DFT results

Task: estimate the DFT-r2SCAN result for La2Co2PbSi [P4mm] (remark: without LO-TO splitting).
Answer: top zone-centre optical mode 266 cm^-1

Q: What does DFT-PBEsol give for tetragonal HgNi₂Sc₃ [P4/mmm, no. 123]?
A: The mass per unit volume is 7.352 g/cm^3, the average nearest-neighbor distance is 2.758 angstrom, the cell parameter a is 3.154 angstrom, the c is 10.28 angstrom and the mean bond length between the Hg site and its 14 nearest neighbours is 3.139 angstrom.

Task: estimate the DFT-PBEsol result for tetragonal Sn₃Zr₈Ge [I4mm, no. 107].
Answer: E_form -0.57 eV atom⁻¹

Task: estimate the DFT-HSE06 result for monoclinic AgLaCaSe₃ [P2₁/m, no. 11].
Answer: theoretical bandgap 1.89 eV

Task: estimate the DFT-PBEsol result for In3GaP2Sb2 [Cm].
Answer: bulk modulus B0 55 GPa

Task: estimate the SevenNet-0 (machine-learned potential) result for tetragonal Ga₂La₄O [I4/mmm, no. 139].
Answer: lowest Γ-point phonon frequency excluding acoustic modes (imaginary reported as negative) -91.28 cm^-1

Q: What does DFT-r2SCAN give for tetragonal InBa₂ [I4/mcm, no. 140]?
A: The lowest Γ-point phonon frequency excluding acoustic modes (imaginary reported as negative) is -54.67 cm^-1.

Task: estimate the PBEsol+DMFT result for CrB-type vanadium monoboride (biaxial ε∥ = +1.2%, (100) plane).
Answer: largest local d moment surviving at long times in the paramagnet 0.065 μ_B, highest instantaneous on-site magnetic moment of the d electrons 1.767 μ_B and quasiparticle mass renormalization 1.180

Task: estimate the DFT-r2SCAN result for Hf2Al [P-62m] (on the lattice of Ti2Al).
Answer: lowest Γ-point phonon frequency excluding acoustic modes (imaginary reported as negative) 120.0 cm^-1

Q: What does DFT (LDA) give for fluorite-type nickel disilicide (biaxial ε∥ = +2.25%, (110) plane)?
A: The lowest Γ-point phonon frequency excluding acoustic modes (imaginary reported as negative) is 284.6 cm^-1.

Q: What does DFT-r2SCAN give for rhombohedral potassium metaniobate [R-3, no. 148]?
A: The theoretical minimum direct band gap is 4.498 eV.

Q: What does MACE-MPA-0 (machine-learned potential) give for tetragonal MnPtRhTa [I-4m2, no. 119]?
A: The bulk modulus B0 is 207 GPa.

Q: What does DFT-PBEsol give for rhombohedral TlAgSe₂ [R-3m, no. 166]?
A: The cell parameter a is 4.013 angstrom, the c is 19.40 angstrom, the mass per unit volume is 8.658 g/cm^3, the average nearest-neighbor distance is 2.776 angstrom, the minimum first-shell coordination distance d_min of Se is 2.723 angstrom and the longest center-to-vertex distance in the Se coordination polyhedron is 2.936 angstrom.

Q: What does DFT-PBEsol give for CdHgZn5S7 [R3m]?
A: The mean atomic volume is 20.8 Å3/atom.

Task: estimate the DFT-PBEsol result for Ba4Zn [I4/m].
Answer: E_form -0.06 eV atom⁻¹

Task: estimate the DFT-PBEsol result for tetragonal PdY₂N₂ [I4/mmm, no. 139].
Answer: mass per unit volume 7.054 g/cm^3, average nearest-neighbor distance 2.158 angstrom, cell parameter a 3.411 angstrom, c 12.64 angstrom and mean bond length between the Pd site and its 2 nearest neighbours 2.078 angstrom

Task: estimate the DFT-PBEsol result for cubic AlCu₂Ru [F-43m, no. 216] (remark: without LO-TO splitting).
Answer: top zone-centre optical mode 315 cm^-1

Task: estimate the DFT-r2SCAN result for tetragonal Sc₂BaAs₂ [I4/mmm, no. 139].
Answer: phonon-induced electrical resistivity parallel to the basal plane at room temperature 81.58 micro-ohm cm, c-axis electron-phonon resistivity at room temperature 145.5 micro-ohm cm, electron-phonon coupling strength λ 0.573 and mean free path of electrons at room temperature 2.193 nm

Task: estimate the DFT-PBEsol result for ScGa4N5 [I4/m].
Answer: E_form -0.52 eV atom⁻¹

Q: What does HSE03 give for monoclinic AgCNS [Cm, no. 8]?
A: The ω_max(Γ) of the simulation cell is 2258 cm^-1.

Task: estimate the TASK result for orthorhombic ZnCd₂MgSe₄ [Pmm2, no. 25].
Answer: theoretical minimum direct band gap 2.700 eV

Task: estimate the DFT-HSE06 result for tetragonal thallium metaniobate [P4mm, no. 99].
Answer: mean atomic volume 16.6 Å3/atom

Q: What does vdW-DF3-opt1 give for monoclinic Ga₂Ag₂GeO₆ [C2/m, no. 12]?
A: The mean atomic volume is 12.6 Å3/atom.

Q: What does DFT-PBEsol give for monoclinic Al₂Cu₃Ag₂ [C2/m, no. 12] (uniaxial [001] strain of -2%) (remark: without LO-TO splitting)?
A: The top zone-centre optical mode is 282 cm^-1.

When unstrained SnS (Pnma) is measured, the volume is 24.31 Å³/atom (diffraction).
Q: What does DFT-PBEsol give for alpha-SnS [Pnma] (+2% uniaxial strain along [001]) (remark: doubtful: it relaxed to a cell whose proportions differ from the given one's by over 8%)?
A: The mean atomic volume is 23.7 Å3/atom.

Q: What does DFT-PBEsol give for CaAg2Te2 [P-3m1]?
A: The mean atomic volume is 26.4 Å3/atom.

Task: estimate the DFT-HSE06 result for Ca2Sn2GeP [P4mm].
Answer: theoretical bandgap 0.00 eV

Task: estimate the HSE06+D3(BJ) result for MgBiSbF12 [P1] (remark: doubtful).
Answer: directionally averaged hole effective mass (harmonic mean) 4.751 m0

Q: What does HISS give for cubic Ni₃Ta [Pm-3n, no. 223]?
A: The electronic DOS in a window of about ±0.2 eV centered on the Fermi energy is 0.518 states/eV per atom.

Task: estimate the DFT-r2SCAN result for cubic In₄PBi₃ [P-43m, no. 215].
Answer: mean atomic volume 35.0 Å3/atom

Task: estimate the r²SCAN+rVV10 result for monoclinic TiZrN₂O [C2/m, no. 12].
Answer: directionally averaged hole effective mass (harmonic mean) 0.355 m0

Task: estimate the EAM (force field) result for CuCo3Pt2 [P2/m].
Answer: Voigt–Reuss–Hill shear modulus 54.61 GPa, E_Hill 149.6 GPa, Poisson's ratio (Voigt–Reuss–Hill average) 0.370, isotropic aggregate VP 4.306 km s⁻¹, vt (polycrystal) 1.957 km s⁻¹ and Debye temperature derived from elastic moduli 285.0 K